Al6AsP3Sb2 [P1] / LDA / calculated band gap 0.8 eV
Ir2In2B [Immm], at 4.5 gigapascals / PBEsol / density of states within about 0.2 eV of the Fermi level 0.317 states/eV per atom
In5Ga2Sb7 [I-4m2] / PBEsol / formation energy -0.1 eV per atom
α-Ti [P63/mmc], -2.4% biaxial strain in the (10-10) plane / GFN1-xTB (tight binding) (remark: without LO-TO splitting) / highest zone-center phonon frequency 314 cm⁻¹
Nb4N5 [I4/m], biaxial ε_∥ = +1.6%, (001) plane / LDA (VWN) / density of states within about 0.2 eV of the Fermi level 0.254 states/eV per atom
Mg2Cd2ZnSe5 [I-4m2] / HSE06 / calculated band gap 2.3 eV
indium arsenide [P4/nmm] / HSE06+D3(BJ) / calculated band gap 0.0 eV [measured: InAs (F-43m): band gap 0.36 eV]
Co2CrSe4 [P-42m] / rVV10+SOC / density of states within about 0.2 eV of the Fermi level 0.793 states/eV per atom / largest spin moment on one atom 0.867 μB / largest orbital moment on one atom, in size 0.050 μB
PoAlGaSe4 [I-4] / r²SCAN / formation energy -0.7 eV per atom
In4GaP4As [I-4m2] / r2SCAN+D3(BJ)-ATM / hole mass (harmonic mean over directions) 0.162 m_e
YScV2O8 [I-4] / PET-OMat-S (machine-learned potential) / volume 12 Å³ per atom
TiNiPtAl [F-43m], at 8 gigapascals / r²SCAN / volume 13 Å³ per atom
Co2ZnSi2 [P4/mbm] / PBEsol (remark: doubtful: the cell is unstable against strain in DFT) / elastic constant C11 -102.5 GPa / elastic constant C12 550.5 GPa / elastic constant C13 122.2 GPa / elastic constant C33 389.3 GPa / elastic constant C44 64.95 GPa
SbCrO3 [R3c] / PBEsol+SOC / net magnetic moment 0.0 μB per atom
AlGa2B2P5 [Imm2] / LDA (remark: doubtful: the gap is so narrow that the bands may be inverted) / mean electron effective mass 0.32 electron masses
BaCaIr2Ge6 [Amm2], at 6 gigapascals / HSE06 / volume 19 Å³ per atom
BaSr2Mg [Fm-3m] / r²SCAN (remark: doubtful) / density of states within about 0.2 eV of the Fermi level 0.789 states/eV per atom / mean Fermi velocity 3.278 10⁵ m/s
NiGaAl [F-43m], on the lattice of CuGaAl / PBEsol (remark: without LO-TO splitting) / highest zone-center phonon frequency 262 cm⁻¹
BiSbTe3 [P21/m] / PBEsol / calculated smallest direct gap 0.526 eV
CaZnSn [P63mc], at 1 gigapascals / r²SCAN / change in volume -1.878 %
Ti3MoSi2 [Fmm2] / r²SCAN / density of states within about 0.4 eV of the Fermi level 0.694 states/eV per atom / highest zone-centre vibration of the computed cell 460.0 cm⁻¹ / energy of mixing from Ti2Si and Mo2Si in the I4/mcm structure -49.73 meV/atom
C3Si2 [Imm2] / HISS / density of states within about 0.2 eV of the Fermi level 0.111 states/eV per atom
WC-type molybdenum phosphide, biaxial ε_∥ = +1%, (11-20) plane / r²SCAN / density of states within about 0.2 eV of the Fermi level 0.377 states/eV per atom / mean Fermi velocity 6.341 10⁵ m/s / Drude plasma energy (mean over directions) 5.441 eV / resistivity times mean free path, ρλ (mean over directions) 11.60 10⁻¹⁶ Ω m² / energy relative to the unstrained cell 4.263 meV/atom / mean in-plane stress, positive in tension 4.723 GPa
PdAg5 [Cmmm] / r²SCAN / longest distance from Pd to its first shell of neighbours 2.887 Å
Cd4Zn2Al [I4/mmm] / PBEsol / lowest optical phonon at the zone centre (negative if imaginary) -50.50 cm⁻¹
In2PdNi [P4/mmm] / HSE06 (remark: without LO-TO splitting) / highest zone-center phonon frequency 188 cm⁻¹
BaCa3Ir2Ag2N2 [Fmmm] / MACE-MPA-0 (machine-learned potential) / formation energy -0.5 eV per atom
W2IrPt [I4/mmm] / r²SCAN / density of states within about 0.2 eV of the Fermi level 0.551 states/eV per atom / mean Fermi velocity 5.414 10⁵ m/s / Drude plasma energy (mean over directions) 6.552 eV / Drude plasma energy (in the basal plane) 7.060 eV / Drude plasma energy (along c) 5.395 eV / resistivity times mean free path, ρλ (mean over directions) 8.774 10⁻¹⁶ Ω m²
calcium metavanadate [C2/m], [001] axis strained uniaxially by +1% / HSE06 / calculated band gap 4.5 eV
K4Na3AgO4 [I-42m] / r²SCAN / highest zone-centre vibration of the computed cell 344.4 cm⁻¹ / energy of mixing from KNaO and KAgO in the P4/nmm structure 0.652 meV/atom
Cs2Al2As2S [C2/m] / r²SCAN / static dielectric constant 10
TaNbAsSb [Pc] / r²SCAN / mean distance from the Sb site to its 6 nearest neighbours 2.738 Å